| Crystal | Symmetry | System | Theory | Remark | Result | observed |
|---|---|---|---|---|---|---|
| Ti2SiGe | Pmma, No. 51 | biaxial ε∥ = +1%, (010) plane | WC | - | near-Fermi-level density of states (DOS, window half-width ≈ 0.2 eV) 0.541 states/eV per atom | - |
| RuCuAl4 | P4/mmm, No. 123 | - | PBEsol | - | near-Fermi-level density of states (DOS, window half-width ≈ 0.2 eV) 0.348 states/eV per atom | - |
| 3C-carborundum | - | - | PBE | - | mean atomic volume 10.6 Å3/atom | volume 10.35 Å³/atom (diffraction) |
| Cs2TeSe2 | Cmc21, No. 36 | +1.6% [010] uniaxial strain, lateral dimensions fixed | PW91 | - | average electron effective mass 0.55 m₀ | - |
| Sn2Ge3SiN8 | Pm, No. 6 | biaxial ε∥ = -1%, (001) plane | PET-MAD-S 1.6 (machine-learned potential) | - | mean atomic volume 13.1 Å3/atom | - |
| Pb2HgSe2Te | Immm, No. 71 | - | PBE | doubtful | near-Fermi-level density of states (DOS, window half-width ≈ 0.2 eV) 0.278 states/eV per atom | - |
| MnAg | Pm-3m, No. 221 | - | PBE | not the ground state | magnetization M 2.09 μ_B/atom | - |
| In2B2N3P | Pmm2, No. 25 | - | LDA | - | mean atomic volume 14.4 Å3/atom | - |
| KBiO2 | P4mm, No. 99 | - | SevenNet-l3i5+D3(BJ) (machine-learned potential) | doubtful: it relaxed to a cell whose proportions differ from the given one's by over 8% | formation energy from the elements -1.25 eV/atom | - |
| FeCo2Ni4Au | Pmm2, No. 25 | biaxial ε∥ = -1%, (100) plane | PBEsol | - | computed electronic band gap 0.00 eV | - |
| Sc3BiO6 | R3, No. 146 | uniaxially strained by +1% along [0001] | PBEsol | - | average electron effective mass 1.32 m₀ | - |
| Na3SbAs2I2 | Fmm2, No. 42 | - | PBEsol+D3(BJ) | doubtful: it includes the strain energy of another functional's geometry | formation energy from the elements -0.50 eV/atom | - |
| Sb2Se3 | Pnma | - | GLLB-SC | - | hole conductivity effective mass (directional harmonic mean) 0.482 m₀ | - |
| Fe5Co3Pt2 | P4/mmm, No. 123 | biaxial ε∥ = -2%, (001) plane | LDA | - | near-Fermi-level density of states (DOS, window half-width ≈ 0.2 eV) 0.943 states/eV per atom; DOS spin polarization near EF -45.11 %; maximum atom-resolved spin moment 2.690 μB | - |
| Hf2ZrTiN4 | P2/m, No. 10 | - | PBEsol | - | formation energy from the elements -1.89 eV/atom | - |
| TiSiO4 | Cmmm | -0.75% biaxial strain in the (010) plane | PBEsol | doubtful | mean electronic dielectric constant ε∞ 5.720 | - |
| HfTiSi2 | P21/m | +2.25% shear strain between [010] and [100] | PBE | - | near-Fermi-level density of states (DOS, window half-width ≈ 0.2 eV) 0.284 states/eV per atom; elastic strain energy 2.146 meV per atom; shear stress 1.870 GPa | - |
| Mg2TiSiO6 | R-3, No. 148 | ordering with R-3 symmetry, 100% of pairs unlike | r2SCAN | - | mean atomic volume 9.5 Å3/atom | - |
| Cu2InAlO4 | P-6m2 | - | PBEsol | - | lattice parameter a 3.069 Å; c 23.07 Å; crystallographic density Dx 5.874 g/cm^3; mean nearest-neighbour distance 1.894 Å; minimum first-shell coordination distance d_min of In 2.133 Å; first-shell In bond distance (max.) 2.133 Å | - |
| GeZr2SiO8 | Imm2, No. 44 | - | r2SCAN | - | mean atomic volume 10.7 Å3/atom | - |
| NaCuH2S2 | Pccm | +1% biaxial strain in the (010) plane, other dimensions held | HSE03 | - | computed electronic band gap 2.79 eV | - |
| Li3NbS4 | P-43m, No. 215 | - | PBEsol | - | formation energy from the elements -1.13 eV/atom | - |
| GaAl2Sb2As | Imm2, No. 44 | - | r2SCAN | - | formation energy from the elements -0.33 eV/atom | - |
| BST 50/50 (BaSrTi2O6) | Fm-3m, No. 225 | biaxial ε∥ = +0.5%, (001) plane | r2SCAN | - | elastic strain energy 0.597 meV per atom; mean in-plane normal stress in the tension-positive convention 1.802 GPa | - |
| TaWS2Se2 | C2/m, No. 12 | - | PBE+D3(BJ) | - | mean atomic volume 19.2 Å3/atom | - |
| Fe2Pt3Ni3 | Pmmm, No. 47 | - | PBEsol | - | formation energy from the elements -0.16 eV/atom | - |
| V3Se4 | C2/m | +2% biaxial strain in the (001) plane | LDA | - | magnetization M 0.27 μ_B/atom | - |
| VCrB7C | Pm, No. 6 | - | AM05 | - | near-Fermi-level density of states (DOS, window half-width ≈ 0.2 eV) 0.114 states/eV per atom | - |
| Sr2RuZrO6 | I4/m, No. 87 | - | MACE-MPA-0 (machine-learned potential) | without LO-TO splitting | highest Γ-point phonon frequency 720 1/cm | - |
| cadmium diiodide (CdI2) | - | two-dimensional crystal, biaxial in-plane strain ε = +2% | MACE-MPA-0 (machine-learned potential) | - | elastic strain energy 3.746 meV per atom; mean normal membrane stress (tension positive) 0.528 N/m | - |
| hcp elemental magnesium | - | - | PBE | - | lowest Γ-point phonon frequency excluding acoustic modes (imaginary reported as negative) 129.4 1/cm | - |
| La2ZnTi3O10 | I-4m2 | +1.6% biaxial strain in the (110) plane, other dimensions held | PBE | - | elastic strain energy 5.675 meV per atom; mean in-plane normal stress in the tension-positive convention 4.731 GPa | - |